First-principles data

[r²SCAN] Rh1 Sn4 (P3121), 1.5 GPa: atomic volume = 22.9 Å^3/atom
[PET-OMAD-S (machine-learned potential)] NiAs-type IrSn, biaxial ε_∥ = +1.5%, (11-20) plane: atomic volume = 19.3 Å^3/atom [experiment: unstrained IrSn (P63/mmc): volume 19.05 Å³/atom (diffraction)]
[r²SCAN+SOC] Cu3 Na1 S2 Se2 Zr1 (Cmm2): atomic volume = 22.0 Å^3/atom
[revTPSS] LiAgCrO4 (I-4): atomic volume = 14.8 Å^3/atom
[PET-MAD-S 1.6 (machine-learned potential)] Co1 Ni2 Ru1 Si8 (R-3m): atomic volume = 13.3 Å^3/atom
[GGA-PBEsol] Al2 Ga2 Lu1 (I4/mmm), biaxial ε_∥ = +2%, (001) plane: atomic volume = 18.6 Å^3/atom
[GGA-PBEsol] cubic Hf3N4 (I-43d), +3% biaxial strain in the (110) plane: atomic volume = 11.0 Å^3/atom [experiment: unstrained Hf3N4 (I-43d): volume 10.75 Å³/atom (diffraction)]
[SOGGA] Sr3Sc2O7 (I4/mmm), +1.5% biaxial strain in the (001) plane: atomic volume = 14.5 Å^3/atom